Calculated properties

orthorhombic AuGa (space group Pnma) / GGA-PBE / atomic volume 18.4 A^3/atom; vs experimental value: volume 17.14 Å³/atom (diffraction)
Ag, thin film exposing the (001) face, about 12 Å thick, with Pt for the outermost Ag / LDA / average DOS within approximately ±0.2 eV of the Fermi level 0.656 states/eV per atom
scheelite LaNbO4, point defect Sr_La, 1 in 4 / GGA-PBE / substitutional energy 3.87 eV
rhombohedral ordered Al0.25In0.75As0.25Sb0.75 (space group R3m) / PET-OMAD-S+D3(BJ) (machine-learned potential) / atomic volume 30.4 A^3/atom
rhombohedral NaNCO(11-20) surface (space group R3m), 8.6 Å film / r²SCAN / average nearest-neighbor distance 1.487 angstrom / height difference between the highest and lowest nuclei in the film 7.315 angstrom / shortest interatomic distance d_min 1.185 angstrom
C49 HfSi2 (space group Cmcm), (110) surface, 3.6 Å film / GGA-PBE / E_surf 1.92 J m⁻²
monoclinic ordered Bi2S1.5Te1.5(010) surface (space group Cm), 8.4 Å film / GGA-PBEsol / average nearest-neighbor distance 2.702 angstrom / height difference between the highest and lowest nuclei in the film 9.364 angstrom / shortest interatomic distance d_min 2.525 angstrom
tetragonal Ba2Te3(110) surface (space group I4_1md), 7.0 Å film / rSCAN / theoretical smallest direct gap 0.915 eV